First-principles data

1. rock-salt ScSb (Fm-3m): DFT-PBE bulk modulus B0 66 GPa; vs experiment: bulk modulus = 58 GPa
2. VTi2CN2 (C2/m, monoclinic), Immm site ordering: DFT-PBEsol atomic volume 9.2 Å³ per atom
3. tetragonal YOCl (P4/nmm), +3.38% shear strain between [001] and [100]: DFT-PBE total (electronic + ionic) dielectric constant 20.0
4. K2NaAlF6 (Fm-3m), -0.75% biaxial strain in the (111) plane: DFT-PBEsol (remark: without LO-TO splitting) highest Γ-point phonon frequency 580 1/cm; vs experiment: unstrained K2NaAlF6 (Fm-3m): highest zone-centre phonon = 590 cm⁻¹ (infrared band)
5. SnHf2S3Se3, 2D slab, biaxially strained in plane by +1.5%: DFT-PBE ionization energy 6.08 eV
6. Ga3As2Bi (I-4m2, tetragonal): DFT-r2SCAN calculated E_gap 0.00 eV
7. GaF3 (gallium(III) fluoride) (R-3c, rhombohedral), keeping the AlF3 lattice: DFT-PBE (remark: without LO-TO splitting) highest Γ-point phonon frequency 638 1/cm
8. BaSrZr2O6 (Amm2), +4.5% biaxial strain in the (001) plane, other dimensions held: DFT-PBE calculated direct band gap 3.287 eV
9. In2BrI (Cm), +1% biaxial strain in the (001) plane: PET-OMAD-S (machine-learned potential) E_strain 0.540 meV per atom, half-trace of the in-plane stress tensor (compression negative) 0.272 GPa
10. RhSr2O2S2 (Imm2, orthorhombic): MACE-MPA-0 (machine-learned potential) (remark: doubtful: it relaxed to a cell whose proportions differ from the given one's by over 8%) atomic volume 19.5 Å³ per atom
11. Mo2S3Se, 2D slab, +1.5% uniaxial strain along the shortest lattice vector: DFT-r2SCAN (remark: doubtful) electron affinity 4.18 eV
12. CsCl-type LiMg: DFT-r2SCAN electronic density of states near the Fermi level (within about 0.2 eV) 0.384 states/eV per atom, average Fermi velocity 9.622 10⁵ m/s
13. ZnPbSSe (P6_3mc, hexagonal): rev-vdW-DF2 atomic volume 25.6 Å³ per atom
14. Zn2STe (P-4m2, tetragonal), -3% (001) biaxial strain: DFT-PBE (remark: doubtful) total (electronic + ionic) dielectric constant 11.0
15. TaScC2 (P6_3/mmc, hexagonal), under biaxial strain of +1% in the (11-20) plane, other dimensions fixed: DFT-PBE mean nearest-neighbor separation 2.266 angstrom, minimum first-shell coordination distance d_min of Sc 2.330 angstrom, longest Sc–X distance (X = first-shell neighbor) 2.341 angstrom
16. Rb2ZnPtCl6 (P-3m1): SevenNet-l3i5 (machine-learned potential) formation energy -1.27 eV/atom
17. ScGe2NbO6 (Amm2): RPBE hole effective mass (harmonic mean over directions) 0.901 m₀
18. CuAu-I-type Ga2AsSb, keeping the Ga2PSb lattice: PBE+D3(BJ) G_VRH 37.42 GPa, E_Hill 96.26 GPa, elastic modulus C11 133.1 GPa, elastic modulus C12 34.80 GPa, elastic modulus C13 57.83 GPa, elastic modulus C33 108.4 GPa
19. BiGaS3 (P21/m): DFT-PBEsol hole effective mass (harmonic mean over directions) 1.701 m₀
20. V2O5 (divanadium pentoxide) (I4/mmm, tetragonal), under 4 GPa: DFT-PBEsol atomic volume 14.8 Å³ per atom; vs experiment: V2O5 (Pmmn) at ambient pressure: volume = 12.91 Å³/atom (diffraction)
21. SrIn2Ag (P4/mmm), +1.5% uniaxial strain along [100]: PET-OMat-S (machine-learned potential) (remark: without LO-TO splitting) highest Γ-point phonon frequency 126 1/cm
22. SnGe4Si (P3m1, trigonal), -2.25% (11-20) biaxial strain: DFT-PBE unit cell dimension a 4.090 angstrom, cell parameter along the c axis 9.936 angstrom, mass per unit volume 4.956 g/cm^3, mean nearest-neighbor separation 2.459 angstrom, minimum first-shell coordination distance d_min of Ge 2.384 angstrom, longest Ge–X distance (X = first-shell neighbor) 2.636 angstrom
23. GaInPAs (R3m, rhombohedral), +0.75% strain applied along the [0001] axis: GFN1-xTB (tight binding) (remark: without LO-TO splitting) highest Γ-point phonon frequency 314 1/cm
24. PtIrSi2 (Pmn2_1, orthorhombic): DFT-PBE atomic volume 14.9 Å³ per atom